{"compound": "Pb4SnTe5", "space_group": "R-3m", "system": "ε_biax = -2% in the (0001) plane", "method": "r2SCAN meta-GGA", "calculated smallest direct gap [eV]": 0.751, "expt.": "Pb0.8Sn0.2Te (alloy, Fm-3m): band gap = 0.21 eV (300 K, p-type, electrolyte contact, near-surface region, capacitance-voltage extrapolation)"}
{"compound": "Be4CdSSe4", "space_group": "Imm2", "method": "HSE06 hybrid DFT", "calculated smallest direct gap [eV]": 3.719}
{"compound": "SrMg2P2", "space_group": "P-3m1", "method": "HSE06 hybrid DFT", "calculated smallest direct gap [eV]": 3.001}
{"compound": "BeZnSi2P4", "space_group": "I-4", "method": "DD-PBE0+SOC", "calculated smallest direct gap [eV]": 1.860}
{"compound": "GaAlO3", "space_group": "R3m", "system": "external pressure of 1 GPa", "method": "HSE06+D3(BJ)", "calculated smallest direct gap [eV]": 4.359, "expt.": "GaAlO3 (alloy, R-3c): band gap = 6.45 eV (film, XPS energy-loss onset)"}
{"compound": "MgZn2HgTe4", "space_group": "Pm", "method": "HSE06 hybrid DFT", "calculated smallest direct gap [eV]": 1.439}
{"compound": "Ba2Ca2SiGeS8", "space_group": "Pm", "method": "evGW0@r2SCAN", "calculated smallest direct gap [eV]": 4.606}
{"compound": "Ag2ZnSnS4", "space_group": "I-42m", "method": "sX-LDA", "calculated smallest direct gap [eV]": 1.152}
{"compound": "Cd2Mg2S3Se", "space_group": "Pmm2", "system": "external pressure of 2 GPa", "method": "sX-LDA", "calculated smallest direct gap [eV]": 2.443}
{"compound": "CsGaGeBrCl5", "space_group": "P1", "system": "on the lattice of RbGaGeBrCl5", "method": "HSE06 hybrid DFT", "calculated smallest direct gap [eV]": 4.192}
{"compound": "Ag2CdSiSSe3", "space_group": "Cm", "system": "+2% biaxial (001) strain at constant perpendicular cell length", "method": "HSE12", "calculated smallest direct gap [eV]": 1.808, "energy relative to the unstrained cell [meV/atom]": 6.968, "mean in-plane stress, positive in tension [GPa]": 2.140}
{"compound": "Be3Cd3SeTe5", "space_group": "P3m1", "method": "r2SCAN meta-GGA", "calculated smallest direct gap [eV]": 1.259}